Computed values

At the r2SCAN level, Mg4Pt2GaPb (space group P-6m2) (remark: doubtful: two programs disagree under PBEsol) shows a refractive index at 193 nm of 1.359.
At the r2SCAN level, Ni3In2Se2 (space group R-3m) shows a volume of 17 Å³ per atom.
At the PBEsol+SOC level, FeMn (space group Pmma) shows a density of states within about 0.2 eV of the Fermi level of 1.181 states/eV per atom.
At the PBE0 level, F3In (space group Pm-3m) (on the lattice of ScF3) shows a computed smallest direct gap of 8.530 eV. Measurements on unstrained F3In (R-3c) find a band gap of 8.2 eV.
At the PBEsol level, Cs2UO2Cl4 (space group C2/m) (+3% biaxial strain in the (010) plane) shows a volume of 30 Å³ per atom. When unstrained Cs2UO2Cl4 (C2/m) is measured, the volume is 29.24 Å³/atom (diffraction).
At the r2SCAN+D3(BJ) level, SnS2 (space group P63/mmc) shows a median energy of the optical transitions of 5.067 eV.
At the LC-ωPBE level, Cd6O8Ti (space group Fm-3m) shows a computed band gap of 6.9 eV.
At the MACE-MPA-0 (machine-learned potential) level, Mg7O8Sn (space group R-3m) shows a lowest optical phonon at the zone centre (negative if imaginary) of -68.78 cm⁻¹.
According to PBEsol, Ag2BaMgO8P2 (space group P-3) (remark: doubtful) has a hole mass (harmonic mean over directions) of 1.647 m_e.
At the r2SCAN level, Al3Ta2 (space group Cmcm) (at 10 GPa) shows a lattice constant a of 2.775 Å, a lattice constant b of 25.36 Å, a lattice constant c of 4.362 Å, a density of 9.583 g/cm³, a mean distance to the nearest neighbour of 2.597 Å and a shortest distance from Ta to its first shell of neighbours of 2.687 Å.
According to r2SCAN+D3(BJ), C18H10Te4 (space group P-1) (at 1.5 GPa) has a lattice constant a of 6.713 Å, a lattice constant c of 8.444 Å, a density of 3.235 g/cm³, a mean distance to the nearest neighbour of 1.284 Å, a shortest distance from H to its first shell of neighbours of 1.079 Å and a longest distance from H to its first shell of neighbours of 1.089 Å.
At the LDA level, ordered LuW0.5Mo0.5 (space group P4mm) (-3% biaxial strain in the (100) plane) shows a density of states within about 0.2 eV of the Fermi level of 0.847 states/eV per atom and a mean Fermi velocity of 3.425 10⁵ m/s.
At the HSE06 level, Hg3Rb2S8Ti2 (space group P-1) (on the lattice of Rb2Hg3Sn2S8) shows a computed band gap of 2.9 eV.
According to BEEF-vdW, Au2Cu2Ni5 (space group Immm) (+2% biaxial strain in the (001) plane) has a net moment of 0.2 μB per atom.
At the vdW-DF2 level, NaAlSiSe4 (space group I-4) (on the lattice of NaAlSiS4) (remark: doubtful) shows a hole mass (harmonic mean over directions) of 1.412 m_e.
According to SCAN+rVV10, C5N4 (space group R3c) (+6.75% shear strain between [1-100] and [11-20]) has a computed smallest direct gap of 6.351 eV.